Calculated properties

compound  symmetry  case  theory  lattice thermal conductivity along the c axis at room temperature (BTE, r2SCAN) [W/m-K]  measured
Be2SiO4  R-3  temperature: 300  r²SCAN  80.79  -
Ca3N2  Pbca  temperature: 300  r²SCAN  4.16  -
lanthanum copper bismuth antimonide (La3Cu3BiSb3)  R3c  temperature: 300  r²SCAN  2.43  -
Ta2SiTe4  P-1  temperature: 300  r²SCAN+rVV10  19.90  -
NaGaSnP2  P63mc  temperature: 300  r²SCAN+rVV10  1.63  -
mercury cadmium sulfide (HgCdS2)  P-4m2  temperature: 300  r²SCAN+rVV10  0.70  -
strontium cerium hafnium oxide (Sr2CeHfO6)  P2_1/c  temperature: 300  r²SCAN  3.38  -
GaSiSe  R-3m  temperature: 300  r²SCAN+D4  2.19  -
β-Y2Si2O7  -  temperature: 300  r²SCAN  8.37  thermal conductivity = 6.5 W/(m K) (polycrystal, 295 K, TDTR on single grains)
beryllium tungsten oxide (BeW6O12)  R3  temperature: 300  r²SCAN  19.46  -
lithium molybdenum oxide (LiMoO2)  P-1  temperature: 300  r²SCAN  4.84  -
lithium magnesium sulfide (Li2MgS2)  P-3m1  temperature: 300, grain: 20  r²SCAN  6.40  -